First-principles data

BaAuIn3 (space group I4mm) | DFT-PBEsol | calculated VBM–CBM gap: 0.00 eV
ZnCuP₂O₇ (space group C2) | hybrid DFT (HSE06) (remark: doubtful) | calculated max. energy gap near EF: 3.524 eV
UFeSi (space group Pnma) | MACE-MPA-0 (machine-learned potential) | atomic volume: 15.3 Å³ per atom [experimental value: volume 16.23 Å³/atom (diffraction)]
AlSc₂N₃ (space group I4/mmm) | hybrid DFT (HSE06) | direction-averaged hole mass mh (harmonic mean): 0.351 m0 | arithmetic mean of the Voigt and Reuss shear moduli: 174.1 GPa | Young's modulus (Voigt–Reuss–Hill average): 414.3 GPa | elastic modulus C11: 466.5 GPa | elastic modulus C12: 55.97 GPa | elastic modulus C13: 137.4 GPa
Au₃Y₂La₃, thin (001)-oriented layer, thickness: approx. 11 Å, indexing: ordered cell, substitution: Gd for outermost Y | hybrid DFT (HSE06) | magnetization M: 2.07 Bohr magnetons per atom
Zr₂Lu₂O₇ (space group C2/m) | r2SCAN+D3(BJ)-ATM | direction-averaged hole mass mh (harmonic mean): 2.059 m0
AuSnSb (space group P3m1), neutral Sn-on-Au antisite, 27-atom cell | DFT (r2SCAN) | electronic DOS in a window of about ±0.4 eV centered on the Fermi energy: 0.487 states/eV per atom
Ta₃TiC₂Sn₂ (space group P3m1), neutral interstitial N atom (Nᵢ), 32-site supercell, all Δμ = 0 relative to the elemental phases | DFT-PBEsol | defect formation enthalpy ΔHf: 1.08 eV
(001) NiSbO₂ surface (space group C222₁), film 9.8 angstroms in thickness | DFT-PBEsol | electronic DOS in a window of about ±0.2 eV centered on the Fermi energy: 0.473 states/eV per atom | spin polarization near EF: -61.65 % | maximum site-projected spin moment: 1.016 Bohr magnetons
(112̄0) PtLa₂Ba surface (space group R3̄m), film 8.4 angstroms in thickness | PET-MAD-S 1.6 (machine-learned potential) | surface energy: 0.74 J/m^2
Pt₁₂FeV₃ (space group P4/mmm) | MACE-MPA-0 (machine-learned potential) | arithmetic mean of the Voigt and Reuss shear moduli: 110.8 GPa | Young's modulus (Voigt–Reuss–Hill average): 290.0 GPa | elastic modulus C11: 365.3 GPa | elastic modulus C12: 196.9 GPa | elastic modulus C13: 197.0 GPa | elastic modulus C33: 365.0 GPa
ZrCrB (space group P4/nmm) | rev-vdW-DF2 (remark: doubtful: it includes the strain energy of another functional's geometry) | E_f: -0.47 eV per atom
Ni₂Ru₂Mo (space group Fmm2) | DFT-PBEsol | Debye temperature (elastic): 472.6 K
SnGa₈Ca₄Ge₃ (space group I4/mmm) | DFT (r2SCAN) | E_f: -0.27 eV per atom
Zr₃Se₄, thin (001)-oriented layer, film thickness ~12 Å | BEEF-vdW | electronic DOS in a window of about ±0.2 eV centered on the Fermi energy: 0.399 states/eV per atom
NiYLa₂ (space group P4mm) | DFT-PBEsol | E_f: -0.11 eV per atom
(110) CuAg₉ surface (space group P4/m), film 9.0 angstroms in thickness | DFT (r2SCAN) | work function Φ: 4.19 eV
(100) InZrSc surface (space group I4mm), film 4.9 angstroms in thickness | DFT (r2SCAN) | surface energy: 1.58 J/m^2
ZrMnPt2 (space group I4/mmm), (100) surface, 10.0 Å film | mBEEF | electronic DOS in a window of about ±0.2 eV centered on the Fermi energy: 0.651 states/eV per atom | spin polarization near EF: -17.59 % | maximum site-projected spin moment: 4.411 Bohr magnetons
Pb₆SSe₂Te₃ (space group P3m1), Sb on the Pb site (Sb_Pb) (site 1 of 6), 1 of 18 replaced | DFT (r2SCAN) | substitutional energy: 1.74 eV
calcium zirconate (CaZrO₃) (space group R3̄), (101̄1) surface, film 9.2 angstroms in thickness | DFT-PBEsol | VBM depth below vacuum: 5.24 eV
hexagonal zirconium monoxide (space group P6̄2m), Mg on the Zr site (Mg_Zr) (6-fold site), 1 of 18 replaced | DFT-PBEsol | substitutional energy: 1.28 eV
(100) SnNi₆Te₂ surface (space group I4mm), film 7.5 angstroms in thickness | r2SCAN+SOC | work function Φ: 4.53 eV
AgAl (space group P21/m), (001) surface, 19.9 Å film | HSEsol | electronic DOS in a window of about ±0.2 eV centered on the Fermi energy: 0.221 states/eV per atom